Calculated properties

Compound & Symmetry & Theory & Volume [Å³ per atom] & lab value \\
\hline
YScAl4N6 & Pm & DFT-PBE & 10.8 & - \\
NiPdSi2 & P21 & MACE-MPA-0 (machine-learned potential) & 12.7 & - \\
cubic Zn4SeS3 & P-43m, No. 215 & DFT-PBEsol & 20.5 & - \\
monoclinic Bi8TeSe5 & P2/m, No. 10 & PET-OMAD-S+D3(BJ) (machine-learned potential) & 28.6 & - \\
monoclinic In3AlGa2Sb6 & C2, No. 5 & PET-OMAD-S (machine-learned potential) & 31.6 & - \\
TaW & Cmmm & MACE-MPA-0 (machine-learned potential) & 17.0 & - \\
trigonal CdHgSeTe & P3m1, No. 156 & DFT (r2SCAN) & 32.3 & - \\
TiMoSi4 & P2/c & PET-OMat-S (machine-learned potential) & 13.8 & - \\
monoclinic Pt2GeSi & P2_1/c, No. 14 & PET-OMAD-S (machine-learned potential) & 15.5 & - \\
ScAlO3 & R-3c & SevenNet-l3i5 (machine-learned potential) & 9.7 & ScAlO3 (Pnma): volume 9.30 Å³/atom (293 K, diffraction) \\
tetragonal Ga4Sb2AsP & P-42m, No. 111 & PET-OMat-S (machine-learned potential) & 26.1 & - \\
monoclinic Lu3AlO6 & Cm, No. 8 & MACE-MPA-0 (machine-learned potential) & 13.5 & - \\